We ran GGA-PBE on monoclinic InGaAlN3 [No. 8] (-2.4% biaxial strain in the (010) plane) and found that its mean atomic volume is 12 A^3/atom.

We ran GGA-PBE on ScAlO3 [R3c] and found that its Debye temperature (elastic) is 764.6 K.

We ran GGA-PBE on monoclinic InGaAl2Sb4 [No. 6] and found that its ρ is 4.763 g/cm3, its average distance from each atom to its closest neighbor is 2.712 angstrom, its lattice constant a is 7.344 angstrom, its b lattice parameter is 4.462 angstrom, its c is 7.720 angstrom and its ∠(a, c) of the conventional cell is 90.04 deg.

When body-centered cubic Ag is calculated with PET-OMat-S (machine-learned potential), the mean atomic volume is 18 A^3/atom. Experiment gives Ag (Fm-3m) a volume of 17.05 Å³/atom (293 K, diffraction).

We ran GGA-PBEsol on CuPt-ordered InGaAs2 (-1.5% biaxial strain in the (0001) plane, other dimensions held) and found that its strain energy Es is 6.062 meV/atom and its direction-averaged in-plane stress σip (positive for tension) is -2.434 GPa.

We ran PET-MAD-S 1.6 (machine-learned potential) on Ti4C3N [Pm-3m] (-1.6% biaxial strain in the (001) plane) and found that its strain energy Es is 10.30 meV/atom and its direction-averaged in-plane stress σip (positive for tension) is -10.58 GPa.

When monoclinic Ni2Cu3 [No. 12] (+1.5% biaxial strain in the (100) plane) is calculated with GGA-PBE (remark: doubtful), the electronic density of states near the Fermi level (within about 0.2 eV) is 0.730 states/eV per atom.

When monoclinic SnGe3Si2N8 [No. 6] (-1.6% biaxial strain in the (001) plane) is calculated with CHGNet 0.3.0 (machine-learned potential), the strain energy Es is 4.466 meV/atom and the direction-averaged in-plane stress σip (positive for tension) is -3.462 GPa.

We ran GGA-PBEsol on cubic Sn3Sb2 [No. 224] (+2% biaxial strain in the (001) plane) (remark: doubtful: the k-mesh, or the interpolation on it, may be too coarse) and found that its electronic density of states near the Fermi level (within about 0.2 eV) is 0.348 states/eV per atom.

When NbTi3Si2Ge2 [Pmmm] is calculated with PET-OMat-S (machine-learned potential), the isotropic shear modulus μ (Hill approximation) is 41.11 GPa, the Hill Young's modulus EH is 111.3 GPa, the Poisson's ratio from the Hill-averaged bulk and shear moduli is 0.354, the speed of sound (longitudinal, polycrystalline) is 5.624 km s⁻¹, the S-wave velocity of the polycrystalline material is 2.674 km s⁻¹ and the Debye temperature (elastic) is 356.8 K.

When monoclinic Ni2CuAl5 [No. 6] is calculated with GGA-PBEsol, the electronic density of states near the Fermi level (within about 0.2 eV) is 0.359 states/eV per atom.

When tetragonal PMnO3 [No. 99] is calculated with rev-vdW-DF2 (remark: not the ground state), the highest spin magnetic moment among all atomic sites is 3.434 μB.